Simulation summary

* antiperovskite AlCGd3, +1% biaxial strain in the (001) plane, other dimensions held: GGA-PBE largest local magnetic moment (spin contribution) 6.821 μ_B, strain energy per atom 2.343 meV/atom, avg. in-plane stress (+ = tension) 1.687 GPa
* AgCrS2 (R3m), spins ferromagnetic: GGA-PBEsol largest local magnetic moment (spin contribution) 2.831 μ_B; vs measured: AgCrS2 (R3m): ordered moment = 2.66 μB (for Cr, 1.5 K, neutron powder diffraction)
* CaMnS2 (R3m): DFT-LDA (remark: not the ground state) largest local magnetic moment (spin contribution) 4.668 μ_B
* Nb2MnFe3Si3 (Ima2): GGA-PBE largest local magnetic moment (spin contribution) 2.760 μ_B